First-principles data

| crystal | space group | measured | theory | volume [Å³ per atom] |
|---|---|---|---|---|
| HfZrRh2Sb2 | R3m | - | DFT-r2SCAN | 21 |
| Li | Im-3m | volume = 21.61 Å³/atom (293 K, diffraction) | DFT-r2SCAN | 21 |
| Tl2Rh2US6 | C2/m | - | DFT-r2SCAN | 23 |
| Sr5In2Ga intermetallic | Pbam, no. 55 | - | DFT-r2SCAN | 37 |
| americium magnesium hydride (AmMg2H6) | P4/mmm, no. 123 | - | DFT-r2SCAN | 12 |
| Ag3IBr2 | Imm2, no. 44 | - | r²SCAN+rVV10 | 31 |
| LiScOSe | I-4m2, no. 119 | - | DFT-r2SCAN | 16 |
| Ca17Mg11Al intermetallic | Cm, no. 8 | - | DFT-r2SCAN | 33 |